Simulation summary

## Sc3PtGe3 in C2/m
r²SCAN results
formation enthalpy: -0.99 eV atom⁻¹

## Hf1 Ni1 Te2 in No. 64
r²SCAN+rVV10 results
formation enthalpy: -0.73 eV atom⁻¹

## O12 Sb4 Zr3 in No. 37
HSE06 results
formation enthalpy: -2.26 eV atom⁻¹

## Fe2CoPdPt4 in P4mm
r²SCAN results
formation enthalpy: -0.24 eV atom⁻¹

## BiZrO3F in P-1
r²SCAN+rVV10 results
formation enthalpy: -2.81 eV atom⁻¹

## Al5 Au3 Zr2 in No. 36
r²SCAN+rVV10 results
formation enthalpy: -0.58 eV atom⁻¹

## Ca3 Se4 Sn1 in No. 47
r²SCAN+rVV10 results
formation enthalpy: -1.84 eV atom⁻¹

## ε-indium sulfide
r²SCAN results
formation enthalpy: -0.75 eV atom⁻¹
experiment: In2S3 (I41/amd): formation enthalpy -360 kJ/mol (298 K, thermochemical tables)